Fe2AlB2 (Cmmm): theory against experiment

Volume
- calculated, CHGNet 0.3.0 (machine-learned potential): 9.116 Å³/atom
- calculated, MS-PBEl: 9.124 Å³/atom
- calculated, r2SCAN: 9.06 Å³/atom
- calculated, rMS-RPBEl: 9.167 Å³/atom
- calculated, OFR2: 8.988 Å³/atom
- calculated, PET-OMat-S (machine-learned potential): 9.05 Å³/atom
- calculated, PBEsol: 8.897 Å³/atom
- calculated, PBE: 9.163 Å³/atom
- calculated, SevenNet-l3i5 (machine-learned potential): 9.245 Å³/atom
- calculated, HSE06: 9.05 Å³/atom
- calculated, MACE-MPA-0 (machine-learned potential): 8.648 Å³/atom
- experiment: 9.28 Å³/atom (diffraction)

Poisson's ratio
- calculated, r2SCAN: 0.22
- experiment: 0.23 (polycrystal, 298 K, resonance)

Band gap
- calculated, LDA: 0.00 eV
- calculated, HSE06: 0.00 eV
- calculated, AM05: 0.00 eV
- calculated, PBE: 0.00 eV
- calculated, OFR2: 0.00 eV
- calculated, SCAN: 0.00 eV
- calculated, r²SCAN+SOC: 0.00 eV
- calculated, revPBE: 0.00 eV
- calculated, MS2: 0.00 eV
- calculated, PBEsol+DMFT: 0.00 eV
- calculated, MS-PBEl: 0.00 eV
- calculated, WC: 0.00 eV
- calculated, r2SCAN: 0.00 eV
- calculated, PBEsol: 0.00 eV
- experiment: 0 eV (metallic, no gap)